DFT results

DFT (PBE) predicts that the (110) surface of CoAu [P4/mmm] (7.8 Å film) has a mean density of states in a window of roughly ±0.2 eV centred on EF of 1.392 states/eV per atom, a spin polarisation of the electronic states near the Fermi level of -74.88 % and a maximum spin magnetic moment on a single atom of 1.952 μB.

DFT (PBEsol) predicts that a neutral Cu interstitial in CsAg2I3 [Cmcm] (24-atom cell) has a largest host-atom relaxation distance of 1.441 Å.

DFT (PBEsol) predicts that Nb_Zr in rock-salt zirconium mononitride [Fm-3m] (1 out of 16) has an a-axis lattice constant of 4.542 Å, an average bond length at the dopant site (6 nearest neighbors) of 2.273 Å and a change in cell volume per atom of -0.706 %.

DFT-LDA predicts that a neutral Zr vacancy in Zr3TiC4 [Pm-3m] (32-atom cell, from the pure elements) (remark: doubtful: it includes the strain energy of another functional's geometry) has an E_form of 9.8 eV.

MACE-MPA-0 (machine-learned potential) gives Pd_Au in pyrite-type gold diantimonide (1 out of 8) a substitution energy E_sub of -0.8 eV.

HSE06@PBE predicts that a (100) slab of stishovite (silicon dioxide) (10.5 Å slab) has a calculated lowest direct band-gap energy E_dir of 6.743 eV. When bulk SiO2 (P42/mnm) is measured, the optical gap is 8.75 eV (single crystal, 290 K, optical absorption threshold).

DFT (PBEsol) predicts that a (010) slab of CdAs (thickness ≈ 8 Å) has a calculated lowest direct band-gap energy E_dir of 0.733 eV.

DFT (PBE) predicts that S_N in Zr2CN [P4/mmm] (1 out of 8) has a mean density of states in a window of roughly ±0.4 eV centred on EF of 0.262 states/eV per atom.